Simulation summary

monoclinic Co4CuAgSn8 (space group C2/m); r²SCAN; density of electronic states g(E) within roughly 0.4 eV on either side of the Fermi level: 0.578 states/eV per atom; energy of mixing ΔE_mix (reference states: Co2CuSn4 and Co2AgSn4, both in space group R-3m): 8.371 meV per atom
monoclinic LuWO4(010) surface (space group P2/c), film thickness 16.4 Å; PET-OMat-S (machine-learned potential); surface energy per unit area: 0.68 J m-2
Au5CuSn6 (space group P-31m); optPBE-vdW; calculated energy gap: 0.00 eV
monoclinic Ti6C3S2 (space group C2/m); r²SCAN; mean atomic volume: 13.2 Å3/atom
trigonal Ti8Al2C3N3 (space group P-3m1); mBEEF (remark: doubtful: it includes the strain energy of another functional's geometry); formation enthalpy: -1.22 eV/atom
D019 Fe3Ge, point defect Ru(Ge), substituted fraction x = 1/6; r²SCAN; substitution energy: 1.54 eV
rhombohedral ordered Ge0.125Si0.875 (space group R-3m), (0001) biaxial strain ε = +0.8% (a {111} plane of the underlying cubic structure); GFN1-xTB (tight binding); density of electronic states g(E) within roughly 0.4 eV on either side of the Fermi level: 0.723 states/eV per atom
monoclinic Co3SiGe (space group Cm); MACE-MPA-0 (machine-learned potential); energy of mixing ΔE_mix (reference states: Co3Si2 and Co3Ge2, both in space group P-3m1): 11.08 meV per atom
tetragonal CaAl2S4 (space group I422); GW (G0W0@r2SCAN); calculated largest energy gap near the Fermi level: 5.386 eV; calculated energy separation between the highest filled and lowest empty states: 5.386 eV; vs experiment: CaAl2S4 (Fddd): band gap = 4.83 eV (single crystal, 13 K, optical absorption)
orthorhombic CsUAgSe3(110) surface (space group Cmcm), film thickness 4.0 Å; GGA-PBEsol; surface energy per unit area: 0.60 J m-2
hexagonal Rh3Cu(11-20) surface (space group P-6m2), film thickness 4.0 Å; HSE; calculated energy gap: 0.00 eV
tetragonal Fe3Co2Ni3(110) surface (space group P4mm), film thickness 5.2 Å; GAM (remark: doubtful: it includes the strain energy of another functional's geometry); surface energy per unit area: 2.29 J m-2
tetragonal MgNbGa2 (space group P4/mmm), neutral point defect V(Nb), 32 atoms per supercell, pure elements as reference; HSE (remark: doubtful: it includes the strain energy of another functional's geometry); formation enthalpy: -0.32 eV
monoclinic Ag2CdSiS3Se (space group Cm), point defect As(Se), substituted fraction x = 1/4; r²SCAN; total spin moment ms of the cell: 1 μ_B; maximum site-projected spin moment: 0.269 μ_B
CaIr2In7 (space group I4/mmm), (100) surface, 9.1 Å film; MS0; vacuum work function: 4.07 eV
tetragonal Ta2Pd9Au (space group P4/mmm), neutral point defect V(Pd) (site 4 of 4), 24 atoms per supercell; GGA-PBEsol; density of electronic states g(E) within roughly 0.4 eV on either side of the Fermi level: 0.360 states/eV per atom
tetragonal CrCu8(001) surface (space group I4/mmm), film thickness 3.6 Å; HSEsol (remark: doubtful); vacuum work function: 4.49 eV
orthorhombic Mo3VTe8 (space group Imm2), neutral point defect Mo(Te) (site 3 of 4), 24 atoms per supercell; v2-sregTM; density of electronic states g(E) within roughly 0.4 eV on either side of the Fermi level: 0.471 states/eV per atom; spin polarisation in the vicinity of the Fermi level: -10.19 %; total spin moment ms of the cell: 1.739 μ_B; maximum site-projected spin moment: 0.919 μ_B
Ti5Se4 (space group I4/m), (110) surface, 20.3 Å film; PET-OMAD-S (machine-learned potential); surface energy per unit area: 0.65 J m-2
tetragonal ScPdGa5 (space group P4/mmm), neutral point defect Sc(Pd), 28 atoms per supercell; OFR2; density of electronic states g(E) within roughly 0.4 eV on either side of the Fermi level: 0.373 states/eV per atom
orthorhombic K2CuNbSe4(100) surface (space group Fddd), film thickness 4.3 Å; r2SCAN+D3(BJ)-ATM (remark: doubtful: a missing or small moment may come from starting with too little spin, or none); vacuum work function: 3.68 eV
tetragonal Ti5Ru3(110) surface (space group P4/mmm), film thickness 10.8 Å; SOGGA; density of electronic states g(E) within roughly 0.2 eV on either side of the Fermi level: 0.748 states/eV per atom
Sr3Ta2O7 (space group I4/mmm), V substituting for Ta, 1 in 4; PBEsol+DMFT; largest persistent d-electron local moment in the paramagnet: 2.832 μ_B; maximum equal-time d-shell moment: 2.958 μ_B
monoclinic Be2HgZn3S6(100) surface (space group C2), film thickness 11.1 Å; LDA; E_vac − E_CBM: 4.09 eV
triclinic Cd5HgS4Te2 (space group P1), point defect Se(S) (site 3 of 4), substituted fraction x = 1/16; r²SCAN; substitution energy: 0.06 eV
trigonal Cs3Bi2Br9 (space group P-3m1), point defect Cl(Br) (next to 1 Bi), substituted fraction x = 1/18; r²SCAN; unit-cell parameter a: 8.004 Å; c-axis lattice parameter: 10.00 Å; average distance from the dopant site to its nearest neighbor: 2.581 Å; ΔV_atom/V_atom: -0.148 %
monoclinic HfZrTiPd4As4 (space group Pm), point defect Sc(Zr), substituted fraction x = 1/4; SG4 (remark: doubtful: it includes the strain energy of another functional's geometry); substitution energy: -0.19 eV
tetragonal CaMg6ZnO8 (space group P4/mmm), neutral point defect V(Mg) (site 3 of 3), 32 atoms per supercell, pure elements as reference; r²SCAN; formation enthalpy: 8.44 eV
tetragonal Pt3Zn2(110) surface (space group P4/mmm), film thickness 4.0 Å; r²SCAN; density of electronic states g(E) within roughly 0.2 eV on either side of the Fermi level: 0.534 states/eV per atom
monoclinic Sn3S4Se2 (space group C2/m), 2D slab, 1-layer-thick film; HSE06@PBE; calculated energy gap: 1.71 eV
orthorhombic La2STe2 (space group Cmc21), point defect Sb(Te) (10-fold site), substituted fraction x = 1/12; HSE; unit-cell parameter a: 4.556 Å; unit-cell edge length b: 17.70 Å; c-axis lattice parameter: 8.275 Å; average of the 10 shortest interatomic distances from the doping site: 3.529 Å; ΔV_atom/V_atom: 0.026 %
H-type La2Si2O7, neutral point defect V(Si) (site 1 of 4), 44 atoms per supercell, pure elements as reference; r2SCAN+D3(BJ)-ATM; formation enthalpy: 12.08 eV